With PBEsol+D3, we obtain for Ga5AlP3N3 [Cm] a calculated bandgap energy of 0.16 eV.
Calculations on half-Heusler YPtSb(110) surface (13.9 Å film) with GGA-PBE yield a calculated bandgap energy of 0.00 eV. As measured, bulk YPtSb (F-43m) has a band gap of 0.16 eV (high-temperature resistivity).
With LDA, we obtain for PtNiGeSi(100) surface [Pmn21] (5.3 Å film) a calculated bandgap energy of 0.00 eV.
With LAK, we obtain for Al3As2Bi(100) surface [I-4m2] (6.2 Å film) a calculated bandgap energy of 0.00 eV.
With HSE, we obtain for rocksalt BaTe(110) surface (7.5 Å film) a calculated bandgap energy of 1.57 eV.
With r²SCAN, we obtain for the (11-20) surface of SrPtAs [P63/mmc] (6.5 Å film) a calculated bandgap energy of 0.00 eV. Experimentally, bulk SrPtAs (P63/mmc) has a band gap of 0 eV (a metal, no gap).
Calculations on a (11-20) film of SrCd2Sb2 (about 9 Å thick, with P for the outermost Sb) with HSE yield a calculated bandgap energy of 1.14 eV.
Calculations on L12 Au3Li with GGA-PBEsol yield a calculated bandgap energy of 0.00 eV.
Calculations on Cu7AuAg4Sn4 [P-43m] with r2SCAN+rVV10 yield a calculated bandgap energy of 0.00 eV.
With revPBE, we obtain for Fe6As2P [P-6] a calculated bandgap energy of 0.00 eV.
Calculations on Ga2S3(11-20) surface [R-3] (9.3 Å film) with HSE06@PBE (remark: doubtful: the cells may differ in a second way, such as a distortion that only some of them made, so their differences needn't come from the stated change) yield a calculated bandgap energy of 2.00 eV. When bulk Ga2S3 (α, monoclinic, Cc) is measured, the optical gap is 3.44 eV.
Calculations on ZrTi3N4(010) surface [C2/m] (4.6 Å film) with LDA yield a calculated bandgap energy of 0.00 eV.
With GGA-PBEsol, we obtain for Cd2HgSeTe2(11-20) surface [P3m1] (9.0 Å film) a calculated bandgap energy of 0.96 eV.
With HSE, we obtain for a (100) film of Cu3Sb (about 9 Å thick, with Ag for the outermost Cu) a calculated bandgap energy of 0.00 eV.
With LDA, we obtain for WMoN2(100) surface [Pnnm] (4.9 Å film) a calculated bandgap energy of 0.00 eV.
With GGA-PBEsol, we obtain for HfMoAs2 [Imm2] a calculated bandgap energy of 0.00 eV.